Simulation summary

DFT-r2SCAN gives Ta2MoO8 (Cmm2) a formation energy of -2.7 eV/atom.

DFT-PBEsol gives AgPdNiGa (Pmmm) (remark: doubtful: it relaxed to a cell whose proportions differ from the given one's by over 8%) a volume of 14 Å³/atom.

Experiment gives CuPS3 (P42/mnm) at ambient pressure a band gap of 2.2 eV (298 K, UV-vis diffuse reflectance). DFT-HSE06 gives CuPS3 (P4_2/mnm) (pressurized to 3 GPa) a calculated band gap of 2.3 eV.

PET-OMat-S (machine-learned potential) predicts that Sr2Au4AgSn3 (P-4m2) (-1% biaxial strain in the (001) plane) has a volume of 25 Å³/atom.

DFT-r2SCAN gives CsRb3Na2Li2Te4 (Fmm2) a formation energy of -1.2 eV/atom.

DFT-PBEsol gives Sb2O2Te (I4/mmm) a bulk modulus of 84 GPa.

DFT-HSE06 gives BaY2Se3 (P-3m1) (P-3m1-ordered) a density of states within about 0.4 eV of the Fermi level of 0.334 states/eV per atom.

MACE-MPA-0 (machine-learned potential) gives AgPbSBr (P4/nmm) (remark: doubtful: it includes the strain energy of another functional's geometry) a formation energy of -0.2 eV/atom.

DFT-r2SCAN predicts that Zr2Ir3CuSi4 (P-4m2) (biaxially strained by +1% in the (001) plane) has a strain normal to the (001) plane of -1.508 %.

DFT-r2SCAN predicts that MnFe3Co2Pt4 (Pmm2) (at the lattice parameters of MnFe3Co2Ni4) has a mean distance to the nearest neighbour of 2.453 Å and a mean distance from the Pt site to its 12 nearest neighbours of 2.537 Å.

When SnSe (Fm-3m) is measured, the volume is 27.27 Å³/atom (diffraction). TM predicts that SnSe (P63/mmc) has a volume of 26 Å³/atom.

HSE06+BSE gives HfO3 (Cmcm) (biaxially strained by +1% in the (010) plane) a binding energy of the lowest direct exciton of 2.026 eV, a reflectance at 589 nm of 10.92 % and a refractive index at 589 nm of 1.987.

When unstrained GaAs0.6P0.4 (alloy, F-43m) is measured, the band gap is 1.91 eV (300 K). B3PW91 predicts that Ga5P2As3 (I-4m2) (at the lattice parameters of In5P2As3) (remark: doubtful: the run may have ended in a false, metastable or unconverged electronic or spin state) has a calculated band gap of 0.4 eV.

DFT (LDA) predicts that TiNi2Zn (P4/mmm) has an elastic constant C13 of 176.5 GPa, an elastic constant C33 of 254.0 GPa, an elastic constant C44 of 87.63 GPa, a Poisson's ratio (Hill average) of 0.374, a longitudinal speed of sound in a polycrystal of 5.833 km/s and a transverse speed of sound in a polycrystal of 2.614 km/s.

DFT (LDA) gives α-magnesium pyrovanadate (uniaxial strain ε = -2% along [010]) an energy relative to the unstrained cell of 2.030 meV/atom and a uniaxial stress, positive in tension of -2.780 GPa.

DFT-HSE06 predicts that Co2HfSi2 (I4/mmm) (+3% uniaxial strain along [110]) has a calculated band gap of 0.0 eV.